Calculated properties

[r2SCAN+D3(BJ)] chalcopyrite CuGaSe2 [I-42d], (110) surface, 7.9 Å film: conduction band minimum below the vacuum level = 3.8 eV; vs experiment: CuGaSe2 (I-42d): electron affinity = 4 eV
[HSE06@PBE] ZnTe [F-43m], (110) surface, 10.9 Å film: conduction band minimum below the vacuum level = 3.3 eV; vs experiment: ZnTe (cubic, F-43m): electron affinity = 3.53 eV (298 K)
[r2SCAN meta-GGA] ordered Ga0.5Al0.5P [R3m, No. 160], (11-20) face, 7.8 Å thin film: conduction band minimum below the vacuum level = 4.2 eV
[PBE+D4] Au2O3 [Fdd2, No. 43], (010) face, 9.6 Å thin film: conduction band minimum below the vacuum level = 6.3 eV
[rev-vdW-DF2] orthorhombic GeSe, two-dimensional (2D) nanosheet, 1 ML: conduction band minimum below the vacuum level = 3.5 eV; vs experiment: GeSe (Pnma): electron affinity = 4.27 eV (ionisation energy less the band gap)
[PBEsol+D3(BJ)+SOC] beta-GaSe [P63/mmc, No. 194], two-dimensional (2D) nanosheet, 3 monolayers: conduction band minimum below the vacuum level = 4.1 eV; vs experiment: GaSe (phase not stated): electron affinity = 3.35 eV
[DFT (PBE)] MgSiN2 [P3m1, No. 156], (11-20) face, 7.8 Å thin film: conduction band minimum below the vacuum level = 3.1 eV
[DFT-LDA] BeZn2S3 [P3m1], (11-20) surface, 3.7 Å film: conduction band minimum below the vacuum level = 3.3 eV
[PBE0@PBE] MgZnO2 [R3m], (11-20) surface, 9.7 Å film: conduction band minimum below the vacuum level = 3.0 eV
[DFT (PBE)] Ga2AlP3 [Imm2, No. 44], (100) face, 5.8 Å thin film: conduction band minimum below the vacuum level = 5.0 eV
[DFT-LDA] Sb4S3Te3 [Cm], sheet, 2 layers: conduction band minimum below the vacuum level = 4.8 eV
[DFT (PBEsol)] SiO2, (001) film, about 9 Å thick, with S for the outermost O: conduction band minimum below the vacuum level = 4.2 eV
[DFT (PBEsol)] Pb5Se3Te2 [C2/m], (100) surface, 12.7 Å film: conduction band minimum below the vacuum level = 3.9 eV
[rVV10] MoSSe [Pnma, No. 62], two-dimensional (2D) nanosheet, 2 monolayers: conduction band minimum below the vacuum level = 4.3 eV
[DFT (PBE)] ordered In0.6Al0.4P0.6As0.4 [Cm, No. 8], (010) face, 4.1 Å thin film: conduction band minimum below the vacuum level = 3.5 eV
[HSE06@PBE] ZrNCl, two-dimensional (2D) nanosheet: conduction band minimum below the vacuum level = 4.2 eV
[DFT (PBEsol)] wurtzite InAs, (11-20) face, 6.4 Å thin film: conduction band minimum below the vacuum level = 4.3 eV; vs experiment: InAs (F-43m): electron affinity = 4.9 eV (300 K)
[WC] K2Se3 [Cmc21, No. 36], (110) face, 12.0 Å thin film: conduction band minimum below the vacuum level = 3.4 eV
[HSE06@PBE] In2GaSe3 [P1], sheet, 1 layer: conduction band minimum below the vacuum level = 3.9 eV
[DFT (PBEsol)] In5GaN6 [P31m, No. 157], (10-10) face, 5.2 Å thin film: conduction band minimum below the vacuum level = 4.8 eV
[r2SCAN meta-GGA] γ-CuBr [F-43m], (110) surface, 8.1 Å film: conduction band minimum below the vacuum level = 3.5 eV
[PBE+U+D3(BJ)] Cu2O [Pn-3m], (111) surface, 4.9 Å film: conduction band minimum below the vacuum level = 3.9 eV; vs experiment: Cu2O (cuprite, Pn-3m): electron affinity = 3.1 eV (300 K, approximate value)
[PBE+D3(BJ)] GeP [C2/m, No. 12], two-dimensional (2D) nanosheet, 1 ML: conduction band minimum below the vacuum level = 4.0 eV
[HSE06@PBE] Ta2O5 [Pmmn, No. 59], (010) face, 13.0 Å thin film: conduction band minimum below the vacuum level = 4.0 eV; vs experiment: Ta2O5 (phase not stated): electron affinity = 3.2 eV